{"formula": "Al3 Ti1 Zr2", "sg": "P63/mmc", "case": "Zr_Ti[0] center, vs. pure elements, 36 atoms/cell", "xc": "GGA-PBEsol", "formation energy E_f [eV]": 0.51}
{"formula": "orthorhombic PdS2", "case": "two-dimensional crystal, 2-layer", "xc": "r²SCAN+rVV10", "calculated E_g [eV]": 0.84, "expt.": "bulk PdS2 (Pbca): band gap = 0.7 eV"}
{"formula": "Pd1 S1 Sn1", "sg": "Pca21", "case": "(010) surface plane, 12.2 Å thin film", "xc": "r²SCAN", "remark": "doubtful: this method may have relaxed the cell to another structure than the given one", "conduction band minimum below the vacuum level [eV]": 4.35}
{"formula": "Pt4 S3 Se7 V1", "sg": "Cm", "case": "two-dimensional crystal, 2-layer", "xc": "HSE06+D3(BJ)", "remark": "doubtful: this k-mesh is coarse for a metal", "conduction band minimum below the vacuum level [eV]": 5.20}
{"formula": "Co2 P2 Zr1", "case": "thin (100)-oriented layer, ca. 7 Å thick, in the ordered crystal's own setting", "xc": "HSE12", "calculated E_g [eV]": 0.00}
{"formula": "Au2 In1 Sb1", "sg": "P-6m2", "case": "(11-20) surface plane, 4.3 Å thin film", "xc": "LDA", "remark": "doubtful: it includes the strain energy of another functional's geometry", "surface energy [J m⁻²]": 0.93}
{"formula": "As1 Bi1 Ru1", "sg": "P21/c", "case": "(010) surface plane, 6.4 Å thin film", "xc": "r²SCAN", "surface energy [J m⁻²]": 0.94}
{"formula": "Fe2CoNi3", "sg": "P-3m1", "case": "(11-20) surface, 3.7 Å film", "xc": "GGA-PBEsol", "D(E) averaged from about 0.2 eV below to about 0.2 eV above E_F [states/eV per atom]": 1.272, "DOS spin polarization near E_F [%]": -71.67, "maximum atom-resolved spin moment [μB]": 2.915}
{"formula": "6H-perovskite Ba3CaRu2O9", "case": "Te_Ru center, on 1 of 4 sublattice sites", "xc": "Hartree-Fock", "remark": "not the ground state", "net μ_spin per cell [μB]": 8, "maximum atom-resolved spin moment [μB]": 2.334}
{"formula": "Ti2GaC MAX phase", "sg": "P63/mmc", "case": "Mg substituting for Ti, 1 in 16", "xc": "SOGGA", "D(E) averaged from about 0.4 eV below to about 0.4 eV above E_F [states/eV per atom]": 0.420}
{"formula": "NbWSi3C5", "sg": "P3m1", "case": "neutral Nb vacancy, 40-atom cell", "xc": "GGA-PBEsol", "D(E) averaged from about 0.4 eV below to about 0.4 eV above E_F [states/eV per atom]": 0.252}
{"formula": "C5 Hf6 N3 Ta2", "sg": "Pm", "case": "v_Hf[0] center (site 6 of 6), vs. pure elements, 32 atoms/cell", "xc": "PET-OMAD-S (machine-learned potential)", "formation energy E_f [eV]": 6.64}
{"formula": "YSc3C2S2", "sg": "P3m1", "case": "neutral C interstitial, 32-atom cell, from the pure elements", "xc": "GAM", "remark": "doubtful: it includes the strain energy of another functional's geometry", "formation energy E_f [eV]": 1.18}
{"formula": "Al3 La1 O6", "sg": "C2/c", "case": "(001) surface plane, 8.2 Å thin film", "xc": "PBEsol+D3(BJ)", "conduction band minimum below the vacuum level [eV]": 2.62}
{"formula": "Ir1 Na1 S2", "sg": "P-3m1", "case": "Li_i[0] center, vs. pure elements, 36 atoms/cell", "xc": "HSE06", "remark": "doubtful: it includes the strain energy of another functional's geometry", "formation energy E_f [eV]": 1.15}
{"formula": "Ca1 Cu4 Zn4", "sg": "I4/m", "case": "(100) surface plane, 8.2 Å thin film", "xc": "HSE06", "remark": "doubtful: the cells may differ in a second way, such as a distortion that only some of them made, so their differences needn't come from the stated change", "electron work function [eV]": 3.68}
{"formula": "As2 B5 In1 N4", "sg": "Cm", "case": "v_B[0] center (site 3 of 5), 36 atoms per supercell", "xc": "GGA-PBEsol", "D(E) averaged from about 0.4 eV below to about 0.4 eV above E_F [states/eV per atom]": 0.059}
{"formula": "Pd1 Se2 Zr6", "case": "thin (10-10)-oriented layer, thickness: approx. 13 Å, indexing: ordered cell, substitution: Ti for outermost Zr", "xc": "r²SCAN", "remark": "doubtful", "electron work function [eV]": 3.27}
{"formula": "NbW3", "sg": "P42/mmc", "case": "Mn substituting for Nb, 1 in 8", "xc": "r²SCAN", "D(E) averaged from about 0.4 eV below to about 0.4 eV above E_F [states/eV per atom]": 0.583}
{"formula": "RuPd2NiGe2", "sg": "P42/nmc", "xc": "GGA-PBEsol", "bulk modulus [GPa]": 186}
{"formula": "Al1 Cu2 Zr5", "sg": "I4/mmm", "case": "(100) surface plane, 8.6 Å thin film", "xc": "r²SCAN", "electron work function [eV]": 3.69}
{"formula": "Fe2 Mg1", "sg": "Fd-3m", "case": "v_Fe[0] center, 24 atoms per supercell", "xc": "r²SCAN", "D(E) averaged from about 0.4 eV below to about 0.4 eV above E_F [states/eV per atom]": 0.747, "DOS spin polarization near E_F [%]": -52.68, "maximum atom-resolved spin moment [μB]": 2.853}
{"formula": "Bi2 Pb3 S6", "sg": "C2/m", "case": "Al_Pb center (site 3 of 3), doped with 8.33% aluminum", "xc": "HSE06", "calculated largest eigenvalue gap in the neighborhood of the Fermi level [eV]": 1.112, "calculated energy of the lowest unoccupied state relative to the highest occupied state [eV]": 0.000}
{"formula": "Cu2 H2 Na1 O10 Se2", "sg": "C2/m", "xc": "HSE06", "calculated energy of the lowest unoccupied state relative to the highest occupied state [eV]": 0.035, "maximum atom-resolved spin moment [μB]": 0.491}
{"formula": "Al3 Ni1 Pt1 Ru1", "sg": "P4mm", "case": "(110) surface plane, 6.4 Å thin film", "xc": "HSE06", "remark": "doubtful", "electron work function [eV]": 4.91}
{"formula": "As1 Cu3 Te4", "sg": "Pmn21", "case": "Pb_As center, on 1 of 4 sublattice sites", "xc": "PET-MAD-S 1.6 (machine-learned potential)", "substitutional energy [eV]": -0.47}
{"formula": "ordered HfSb0.5As0.25P0.25", "case": "thin (11-20)-oriented layer, around 8 Å in thickness", "xc": "GGA-PBEsol", "unit cell dimension a [Å]": 6.594, "unit-cell parameter b [Å]": 13.09, "average nearest-neighbor distance [Å]": 2.614, "vertical distance between the top and bottom atoms [Å]": 6.309}
{"formula": "Nb1 Ni2 Se1 Te2", "sg": "P21/m", "case": "two-dimensional crystal, 1 ML", "xc": "r²SCAN+rVV10", "electron work function [eV]": 4.83}
{"formula": "LiCl2", "sg": "P-1", "case": "(100) surface, 7.0 Å film", "xc": "HSE06", "VBM depth below vacuum [eV]": 8.25}
{"formula": "Mn2Cr3AlSe8", "sg": "R-3m", "xc": "LDA", "remark": "doubtful: it includes the strain energy of another functional's geometry", "formation energy [eV atom⁻¹]": -0.31}
{"formula": "Ca1 O8 V2 Zr1", "sg": "I-4m2", "xc": "r²SCAN", "unit cell dimension a [Å]": 7.022, "lattice parameter c [Å]": 6.156, "density ρ [g/cm3]": 3.952, "average nearest-neighbor distance [Å]": 1.800, "avg. distance from V to its 4 NNs [Å]": 1.712}
{"formula": "Ni1 Pd5", "sg": "C2/m", "xc": "SevenNet-0 (machine-learned potential)", "bulk modulus [GPa]": 181}